First-principles data

HSE06 hybrid DFT predicts that MgS (P3m1) has a volume of 23 Å³ per atom. In the lab, MgS (Fm-3m) shows a volume of 17.61 Å³/atom (diffraction).
PET-OMat-S (machine-learned potential) gives InGa6As6Sb (R3m) (at 4 GPa) a volume of 24 Å³ per atom.
revTPSS gives Lu2ScInN (P4/mmm) a formation energy of -1.2 eV per atom.
DFT-LDA gives MnO₄ (P2/m) (ferromagnetically ordered) a density of states within about 0.4 eV of the Fermi level of 0.550 states/eV per atom, a spin polarisation near the Fermi level of 37.92 % and a largest spin moment on one atom of 1.631 μB.